With r2SCAN, we obtain for barium digermanate (BaGe2O5) (#15) a calculated E_g (direct) of 2.943 eV.
With PBEsol, we obtain for GaZnAg2 (#119) (remark: doubtful) a ρλ product along [001] of 14.42 10⁻¹⁶ Ω m².
Calculations on MgHfPtZn (F-43m) with LDA yield a calculated bandgap of 0.00 eV.
With BEEF-vdW, we obtain for L10 manganese aluminum (remark: without LO-TO splitting) a highest phonon wavenumber at q = 0 (without LO–TO splitting) of 330 1/cm.
Calculations on NiPd2 (#139) (+3% uniaxial strain along [001]) with EAM (force field) yield a wavenumber of the lowest-lying optical phonon at the Brillouin zone centre (negative if imaginary) of 109.2 1/cm.
With optB88-vdW, we obtain for wolframite-type nickel molybdate (#13) (+1% biaxial strain in the (010) plane) (remark: not the ground state) a net magnetization of 0.33 μ_B/atom.
With r2SCAN, we obtain for CdIrSr2 (#8) a wavenumber of the lowest-lying optical phonon at the Brillouin zone centre (negative if imaginary) of 76.95 1/cm.
Calculations on BiTl4 (#164) with PBEsol (remark: without LO-TO splitting) yield a highest phonon wavenumber at q = 0 (without LO–TO splitting) of 82 1/cm.
With optB88-vdW, we obtain for A15 IrTi3 a mean atomic volume of 15.7 A^3/atom. As measured, it has a volume of 15.64 Å³/atom (diffraction).
Calculations on WO3 (Pm-3m) (+1.2% biaxial strain in the (111) plane) with HSE06 yield a mean atomic volume of 13.7 A^3/atom. When unstrained WO3 (P21/c) is measured, the volume is 13.24 Å³/atom (diffraction).
With BEEF-vdW, we obtain for PtS (P42/mmc) (-1% uniaxial strain along [100]) (remark: without LO-TO splitting) a highest phonon wavenumber at q = 0 (without LO–TO splitting) of 440 1/cm.
Calculations on CuLa2LiO2S2 (#115) (+1.6% biaxial strain in the (100) plane, other dimensions held) with PBEsol (remark: without LO-TO splitting) yield a highest phonon wavenumber at q = 0 (without LO–TO splitting) of 471 1/cm.
With r2SCAN+D3(BJ), we obtain for W3S5Se (#156) a formation energy of -0.93 eV/atom.
Calculations on Zn2PSe4 (#121) with r2SCAN+rVV10+SOC yield a mean atomic volume of 23.2 A^3/atom.
With PBEsol, we obtain for Rh5Cu (P4/mmm) a DOS within ~0.2 eV of E_F of 1.310 states/eV per atom, a polarization-averaged intraband plasma energy of 6.989 eV, an in-plane Drude plasma frequency of 7.355 eV, a Drude plasma energy ħω_p along the c axis of 6.191 eV, a mean ρ_0 × λ over crystal directions of 4.741 10⁻¹⁶ Ω m² and a ρλ perpendicular to the c-axis of 4.296 10⁻¹⁶ Ω m².
With WC, we obtain for AlCuRuIr (#216) a DOS within ~0.2 eV of E_F of 1.161 states/eV per atom and an average v_F of 3.361 10⁵ m/s.